HfSi4W (No. 12); DFT (LDA); atomic volume 14 Å^3/atom
Ge2PdRu5Si (No. 38); DFT-PBEsol; atomic volume 14 Å^3/atom
willemite-II trisilicon tetranitride (No. 220); PBE+D3(BJ); atomic volume 10 Å^3/atom [experiment: Si3N4 (P63/m): volume = 10.40 Å³/atom (295 K, diffraction)]
LaNdO3 (P3m1), +0.5% biaxial strain in the (0001) plane; DFT-PBE; atomic volume 16 Å^3/atom